{"compound": "Cu₂CdSiSe₂Te₂", "space_group": "#5", "method": "mBJ", "calculated largest energy gap near the Fermi level [eV]": 0.843, "calculated E_gap (HOMO-LUMO) [eV]": 0.843}
{"compound": "MgZn3O4", "space_group": "Pmc21", "method": "DD-RSH-CAM", "calculated largest energy gap near the Fermi level [eV]": 4.773, "calculated E_gap (HOMO-LUMO) [eV]": 4.773, "lab value": "Mg0.25Zn0.75O (alloy, wurtzite, P63mc): band gap = 3.8 eV (film, 300 K, optical absorption)"}
{"compound": "Pb₂HfTiO₆", "space_group": "#8", "method": "HSE", "calculated largest energy gap near the Fermi level [eV]": 3.876, "calculated E_gap (HOMO-LUMO) [eV]": 3.876}
{"compound": "In₅Al₂As₇", "space_group": "#1", "method": "HSE", "calculated largest energy gap near the Fermi level [eV]": 1.004, "calculated E_gap (HOMO-LUMO) [eV]": 1.004}
{"compound": "alpha-BaZrP₂O₈", "space_group": "#12", "system": "neutral native oxygen interstitial (Oᵢ), 36-site supercell", "method": "LMBJ", "calculated largest energy gap near the Fermi level [eV]": 4.529, "calculated E_gap (HOMO-LUMO) [eV]": 4.529}
{"compound": "Rb₂CdNiF₆", "space_group": "#225", "system": "neutral cadmium-on-nickel antisite (CdNi), 40-site supercell", "method": "HSE", "remark": "not the ground state", "calculated largest energy gap near the Fermi level [eV]": 5.214, "calculated E_gap (HOMO-LUMO) [eV]": 5.214, "net spin magnetisation per cell [μB]": 6, "largest single-site spin moment (m_max) [μB]": 1.794}
{"compound": "h-tungstia", "space_group": "#191", "system": "manganese atom occupying a tungsten lattice site (MnW), site fraction 1/6", "method": "DSH", "calculated largest energy gap near the Fermi level [eV]": 0.699, "net spin magnetisation per cell [μB]": 5, "largest single-site spin moment (m_max) [μB]": 2.652, "lab value": "WO3 (hexagonal, P6/mmm): band gap = 2.74 eV (nanostructure, UV-vis diffuse reflectance)"}
{"compound": "chalcopyrite copper aluminium disulphide", "space_group": "#122", "system": "tellurium atom occupying a copper lattice site (TeCu), site fraction 1/8", "method": "r²SCAN", "calculated largest energy gap near the Fermi level [eV]": 1.296, "calculated E_gap (HOMO-LUMO) [eV]": 0.277, "lab value": "undoped CuAlS2 (I-42d): band gap = 3.5 eV (optical absorption and thermoreflectance)"}
{"compound": "orthorhombic CaGe₂O₅", "system": "manganese atom occupying a calcium lattice site (MnCa), site fraction 1/4", "method": "HSE", "calculated largest energy gap near the Fermi level [eV]": 3.885, "calculated E_gap (HOMO-LUMO) [eV]": 3.885, "net spin magnetisation per cell [μB]": 5, "largest single-site spin moment (m_max) [μB]": 4.509}
{"compound": "caesium hexafluorogermanate", "space_group": "#225", "system": "tin atom occupying a germanium lattice site (SnGe), site fraction 1/4", "method": "optB88-vdW", "calculated largest energy gap near the Fermi level [eV]": 6.048, "calculated E_gap (HOMO-LUMO) [eV]": 6.048}
{"compound": "In₅GaP₂As₄", "space_group": "#156", "system": "neutral arsenic-on-phosphorus antisite (AsP) (next to 3 Ga and 1 In), 48-site supercell", "method": "HSE", "calculated largest energy gap near the Fermi level [eV]": 0.474, "calculated E_gap (HOMO-LUMO) [eV]": 0.474}
{"compound": "ZnGaNO", "space_group": "#26", "system": "neutral zinc-on-gallium antisite (ZnGa), 32-site supercell", "method": "r²SCAN", "calculated largest energy gap near the Fermi level [eV]": 1.503, "calculated E_gap (HOMO-LUMO) [eV]": 0.000}